First-principles data

With HSE06 hybrid DFT, we obtain for B32 AlLi a lattice constant a of 6.332 Å. In the lab, it shows a = 6.37 Å (δ, cubic).
Calculations on inverse spinel Fe$_{2}$NiO$_{4}$ [Imma, orthorhombic] with GGA-PBE (remark: without LO-TO splitting) yield a top optical phonon of 597 cm⁻¹. In the lab, Fe2NiO4 (alloy, Fd-3m) shows a highest zone-centre phonon of 705 cm⁻¹ (295 K, polarized Raman).
Calculations on α-Sb$_{2}$Te$_{3}$ with r2SCAN+D4 yield an elastic constant C33 of 29.3 GPa, an elastic constant C44 of 17.6 GPa and an elastic constant C66 of 28.1 GPa.
Calculations on K2Hg(CN)4 [Fd-3m] with r2SCAN0 yield a lattice constant a of 12.802 Å. Experimentally, K2Hg(CN)4 (Fd-3m) has a = 12.79 Å (H1_1 (spinel type), diffraction).
Calculations on Tl$_{2}$Te$_{3}$ [Cc, monoclinic] with LAK yield a volume of 41.8 Å³ per atom. Experimentally, Tl2Te3 (Cc) has a volume of 32.91 Å³/atom (diffraction).
With G₀W₀@r2SCAN+U, we obtain for CdI2-type CoBr$_{2}$ (r2SCAN+U+rVV10 relaxed structure) a theoretical band gap of 4.25 eV. When CoBr2 (P-3m1) is measured, the band gap is 3.0 eV (film, 1 layer, scanning tunnelling spectroscopy).
Calculations on TlCl [Pm-3m] with revTPSS yield a TO phonon at Γ of 59.8 cm⁻¹. As measured, it has a zone-centre TO phonon of 63 cm⁻¹ (infrared reflectivity oscillator fit).
Calculations on KOs2O6 [Fd-3m] with HSEsol yield a net moment of 0.03 μB per atom.
Calculations on Mn$_{3}$B$_{4}$ [Immm, orthorhombic] with GGA-PBE yield an energy of formation of -0.40 eV per atom. Experimentally, it has a formation enthalpy of -236.4 kJ/mol (orthorhombic, 298 K).
With r2SCAN+rVV10, Reuss's bound, as under hydrostatic pressure, we obtain for 2H-MoSe$_{2}$ a bulk modulus of 38 GPa. Measurements on it find a bulk modulus of 45.7 GPa (2H, high-pressure X-ray diffraction).
With BLYP, Reuss's bound, as under hydrostatic pressure, we obtain for ulexite (NaCaB$_{5}$O$_{6}$(OH)$_{6}$·5H$_{2}$O) a bulk modulus of 25 GPa.
Calculations on HgF$_{2}$ [Fm$\bar{3}$m, cubic] with GGA-PBEsol yield a volume of 14.2 Å³ per atom. As measured, it has a volume of 14.17 Å³/atom (diffraction).